Simulation summary

crystal; symmetry; functional; mean atomic volume [Å3/atom]; measured
zirconium niobium carbide (Zr3NbC4); Pm-3m, #221; r2SCAN; 13; -
hafnium nickel phosphide (Hf3NiP2); Pnma, #62; r2SCAN; 16; -
manganese gallium carbide (Mn3GaC); Pm-3m, #221; r2SCAN; 13; volume 11.83 Å³/atom (diffraction)
Sc-Co-In compound Sc2CoIn; P4/mmm, #123; r2SCAN; 19; -
titanium molybdenum nitride (Ti5MoN6); C2/m, #12; r2SCAN; 10; -
Y-Rh compound YRh3; P6_3/mmc, #194; r2SCAN; 17; -
alpha-As4S4; -; r2SCAN+rVV10; 25; volume 25.04 Å³/atom (diffraction)
barium zirconium telluride (BaZrTe3); Pnma, #62; r2SCAN; 34; -
Ca3GeN; Pm-3m; r2SCAN; 22; volume 21.53 Å³/atom (diffraction)
silver hafnium telluride (Ag4HfTe4); I-42m, #121; r2SCAN; 30; -
cesium cobalt oxide (Cs2CoO3); Cmce, #64; r2SCAN; 22; -
Heusler Co2FeIn; -; r2SCAN; 13; volume 11.67 Å³/atom (diffraction)
Cu2ZnSnTe2Se2; C2; r2SCAN+rVV10; 25; -
Na-Pt-Pb compound NaPtPb2; Cmcm, #63; r2SCAN-L; 26; -
hafnium copper phosphide (HfCu2P2); P-3m1, #164; r2SCAN; 15; -
strontium cerium oxide (Sr2CeO4); Pbam, #55; r2SCAN+U; 16; -
Sr-Cu-Ga compound SrCu2Ga; R-3m, #166; r2SCAN+rVV10; 20; volume 20.96 Å³/atom (diffraction)
Mg3(BO3)(OH)2F; Pm, #6; r2SCAN; 9; -
Mn-Au compound MnAu; P4/mmm, #123; r2SCAN; 16; -
Mn-Fe-Ga compound MnFeGa2; Pmmm, #47; r2SCAN; 13; -
Sc-Fe-Al compound Sc4FeAl3; P4/mmm, #123; r2SCAN; 19; -
Lu-Fe-Al compound LuFe4Al8; I4/mmm, #139; r2SCAN; 14; volume 14.77 Å³/atom (diffraction)
Ca3Pd4P4; Pmmm; r2SCAN; 18; -
rubidium sodium lead oxide (RbNaPbO3); Cmcm, #63; r2SCAN+rVV10; 17; -